Computed values

We ran HSE06+D3 on cubanite (CuFe<sub>2</sub>S<sub>3</sub>) (remark: D3 may have made this false) and found that its spin magnetic moment of Fe is 3.50 μ_B. In experiments on CuFe2S3 (Pnma), the ordered moment is 3.2 μB (for Fe, roughly).
We ran AM05 on Ca3Fe2Si3O12 (Ia-3d) and found that its spin magnetic moment of Fe is 3.82 μ_B.
When FeSb<sub>2</sub>O<sub>4</sub> (P4<sub>2</sub>/mbc) is calculated with vdW-DF-cx, the spin magnetic moment of Fe is 3.40 μ_B. Experimentally, FeSb2O4 (P42/mbc) has an ordered moment of 3.8 μB (for Fe, 4.2 K, neutron powder diffraction).
When orthorhombic LaFeO3 (Pnma) is calculated with r²SCAN0, the spin magnetic moment of Fe is 4.05 μ_B. As measured, LaFeO3 (Pnma) has an ordered moment of 4.6 μB (orthorhombic perovskite, for Fe).
When barium bismuth iron sulfide (Ba<sub>2</sub>BiFeS<sub>5</sub>) (Pnma) is calculated with PBE+D3, the spin magnetic moment of Fe is 3.20 μ_B. As measured, it has an ordered moment of 3.78 μB (for Fe, at a low temperature, by neutron diffraction, on a powder).
We ran HSE06+D3 on BaFe12O19 (P63/mmc) (remark: D3 may have made this false) and found that its spin magnetic moment of Fe is 3.99 μ_B and its spin magnetic moment of O is 0.39 μ_B. In experiments on it, the ordered moment is 4.27 μB (single crystal, for Fe, 4 K, single-crystal neutron diffraction).
When pyrite iron disulfide (Pa-3) is calculated with LAK, the spin magnetic moment of Fe is 3.48 μ_B.
When Fe<sub>2</sub>As (diiron arsenide) (P4/nmm) is calculated with r²SCANh, the spin magnetic moment of Fe is 3.15 μ_B. Measurements on Fe2As (P4/nmm) find an ordered moment of 1.28 μB (for Fe, 290 K, Fe I site).